Calculated properties

At the DFT (PBEsol) level, Cd1 Ga4 P4 Se1 (No. 160) (+3.6% shear strain between [1-100] and [11-20]) (remark: without LO-TO splitting) shows a top zone-centre optical mode of 368 cm⁻¹.
At the DFT (r2SCAN) level, Bi2Pd (Fm-3m) (remark: without LO-TO splitting) shows a top zone-centre optical mode of 109 cm⁻¹.
At the r2SCAN+rVV10 level, In1 S6 Sb2 Sc1 (No. 160) (+3% biaxial strain in the (0001) plane) (remark: without LO-TO splitting) shows a top zone-centre optical mode of 310 cm⁻¹.
According to hybrid DFT (HSE06), O1 Rb1 Tl1 (No. 160) (remark: without LO-TO splitting) has a top zone-centre optical mode of 341 cm⁻¹.
At the r2SCAN+rVV10 level, gamma-GeSe (P63mc) (remark: without LO-TO splitting) shows a top zone-centre optical mode of 259 cm⁻¹. Measurements on it find a highest zone-centre phonon of 269 cm⁻¹ (gamma, hexagonal layered, Raman spectroscopy).
At the rVV10 level, Ge3 Se1 Sn2 Te4 (No. 160) (remark: without LO-TO splitting) shows a top zone-centre optical mode of 163 cm⁻¹.
According to DFT (r2SCAN), Cd2 Te3 Zn1 (No. 156) (remark: without LO-TO splitting) has a top zone-centre optical mode of 178 cm⁻¹.
According to CHGNet 0.3.0 (machine-learned potential), c-titanium disulfide (remark: without LO-TO splitting) has a top zone-centre optical mode of 333 cm⁻¹.